Computed values

Compound & Space group & System & Functional & Remark & Result & measured \\
\hline
MgGa2 & I4/mmm & - & GGA-PBEsol & - & D(E) averaged from about 0.2 eV below to about 0.2 eV above E$_F$ 0.389 states/eV per atom; mean carrier speed at the Fermi energy 11.34 10⁵ m/s & - \\
intermetallic TaNbW$_4$Mo$_2$ & P$\bar{4}$m2, no. 115 & V$_{W}^{×}$ defect (site 1 of 3), 32-atom cell & HSE & - & D(E) averaged from about 0.4 eV below to about 0.4 eV above E$_F$ 0.477 states/eV per atom & - \\
CuAsO$_4$ & I4$_1$md, no. 109 & (100) surface, 9.5 Å film & TM & doubtful: it includes the strain energy of another functional's geometry & surface energy γ 0.56 J m⁻² & - \\
intermetallic LuPb$_2$ & I4/mmm, no. 139 & (100) surface, 5.8 Å film & HSE & - & D(E) averaged from about 0.2 eV below to about 0.2 eV above E$_F$ 0.727 states/eV per atom & - \\
Br$_4$ICl$_3$ & Imm2, no. 44 & - & r2SCAN+D3(BJ) & - & E$_{form}$ -0.29 eV per atom & - \\
intermetallic BaMgAu & P$\bar{6}$m2, no. 187 & - & r2SCAN+D4 & - & D(E) averaged from about 0.4 eV below to about 0.4 eV above E$_F$ 0.728 states/eV per atom & - \\
magnesium platinum antimonide (Mg$_2$Pt$_9$Sb) & P4/mmm, no. 123 & V$_{Mg}^{×}$ defect, 24-atom cell & r²SCAN & - & D(E) averaged from about 0.4 eV below to about 0.4 eV above E$_F$ 0.659 states/eV per atom & - \\
PbS (lead sulfide) & P6$_3$/mmc, no. 194 & - & HSE & - & calculated energy band gap 0.33 eV & PbS (NaCl type, Fm-3m): band gap = 0.42 eV (300 K, direct) \\
lithium barium bismuth oxide (LiBa$_4$Bi$_3$O$_{12}$) & Im$\bar{3}$m, no. 229 & - & HSE & - & E$_{form}$ -1.84 eV per atom & - \\
Cu$_3$V$_2$O$_8$ (copper(II) orthovanadate) & P2$_1$/c, no. 14 & Se$_{O}$ defect (site 2 of 4), 1 in 16 & B3PW91 & not the ground state & calculated energy of the lowest unoccupied state relative to the highest occupied state 1.986 eV; net μ$_{spin}$ per cell 5.996 μB; max. atomic spin moment m$_s$ 0.706 μB & - \\
Al$_5$NAs$_4$ & Cm, no. 8 & (010) surface, 7.7 Å film & LDA & - & ionisation energy 5.38 eV & - \\
A15 V3Pd & Pm-3n & - & r2SCAN+rVV10 & - & D(E) averaged from about 0.4 eV below to about 0.4 eV above E$_F$ 1.248 states/eV per atom & - \\
intermetallic Sr$_4$Ag & Fdd2, no. 43 & - & EV93 & - & D(E) averaged from about 0.2 eV below to about 0.2 eV above E$_F$ 1.002 states/eV per atom & - \\
intermetallic AuIn$_2$SnBi & P3m1, no. 156 & (11$\bar{2}$0) surface, 4.5 Å film & r²SCAN & - & calculated energy band gap 0.00 eV & - \\
intermetallic CaPd$_4$In$_2$Sn & R$\bar{3}$m, no. 166 & - & GGA-PBEsol & - & elastic stiffness coefficient c$_{33}$ 154.9 GPa; elastic stiffness coefficient c$_{44}$ 22.03 GPa; Poisson's ratio (Hill) 0.373 & - \\
BiSe$_2$ (bismuth diselenide) & C2/m, no. 12 & - & HSE06+D3 & - & calculated energy band gap 1.33 eV & - \\
Ca$_3$WO$_6$ (tricalcium tungstate) & R$\bar{3}$, no. 148 & - & r²SCAN & - & calculated energy band gap 3.77 eV & Ca3WO6 (P21/c): band gap = 3.6 eV (powder, diffuse reflectance) \\
La2AgAuGa4 & Amm2 & - & PET-OMat-S (machine-learned potential) & - & volume per atom 21.6 Å3/atom & - \\
intermetallic Ba$_5$Ag$_3$ & Fmmm, no. 69 & In$_{Ag}$ defect (10-fold site), 1 in 12 & MACE-MPA-0 (machine-learned potential) & - & substitution energy -0.52 eV & - \\
intermetallic SrCa$_2$LaIr & P2/m, no. 10 & Rh$_{Ir}$ defect, 1 in 6 & r²SCAN & - & lattice parameter a 5.508 Å; b 5.798 Å; c 5.802 Å; doped-site bond distance d$_{avg}$, averaged over the 6 nearest neighbours 2.863 Å; per-atom volume change ΔV/V$_0$ 0.057 % & - \\
Pt$_4$SSe$_5$Te$_2$ & P3m1, no. 156 & Cl$_{Se}$ defect (site 1 of 5), 1 in 15 & OFR2 & doubtful: it includes the strain energy of another functional's geometry & substitution energy 0.35 eV & - \\
cesium thallium chloride (Cs$_2$Tl$_3$Cl$_5$) & C2/m, no. 12 & (100) surface, 20.0 Å film & HSE & - & calculated energy band gap 3.84 eV & - \\
Cs$_2$VOF$_5$ & I4mm, no. 107 & (100) surface, 12.4 Å film & optPBE-vdW & - & ionisation energy 7.73 eV & - \\
intermetallic Mg$_2$Co$_3$Ga & - & (10-10) film, about 8 Å thick (on the ordered crystal's own axes), with Cu for the outermost Co & HSE & - & D(E) averaged from about 0.2 eV below to about 0.2 eV above E$_F$ 0.334 states/eV per atom; spin polarisation near the Fermi level 3.43 %; max. atomic spin moment m$_s$ 1.979 μB & - \\
CaZn2Ga3 & P6/mmm & Ni substituting for Zn, 1 in 12 & r²SCAN & - & substitution energy -0.79 eV & - \\
LaAuO3 & P21/m & (100) surface, 15.3 Å film & GGA-PBEsol & - & surface energy γ 0.62 J m⁻² & - \\
intermetallic BaRhPt$_2$Ga$_4$ & R$\bar{3}$m, no. 166 & - & MACE-MPA-0 (machine-learned potential) & - & volume per atom 19.8 Å3/atom & - \\
niobium tungsten molybdenum selenide (NbWMoSe$_6$) & Cm, no. 8 & sheet, 2 layers & rVV10 & - & energy of cleavage 0.52 J m⁻² & - \\
CdGeO3 perovskite & Pnma & (001) surface, 10.5 Å film & r2SCAN+D3(BJ)-ATM & - & ionisation energy 6.86 eV & - \\
In3GaPSb3 & R3m & neutral Sb vacancy (next to 4 In), 32-atom cell & r²SCAN & - & mean radial shift ⟨Δr⟩ of the defect's first neighbours (negative if inward) -0.282 Å; largest displacement magnitude among host-lattice atoms 0.903 Å & - \\
intermetallic LaSc$_5$Zn$_4$ & P4/mmm, no. 123 & (101) surface, 13.1 Å film & HSE & - & calculated energy band gap 0.00 eV & - \\
Hf$_3$Ta$_2$S$_5$Se$_5$ & P3m1, no. 156 & V$_{Hf}^{×}$ defect (next to 3 S and 3 Se), 45-atom cell & rev-vdW-DF2 & - & D(E) averaged from about 0.4 eV below to about 0.4 eV above E$_F$ 0.375 states/eV per atom & - \\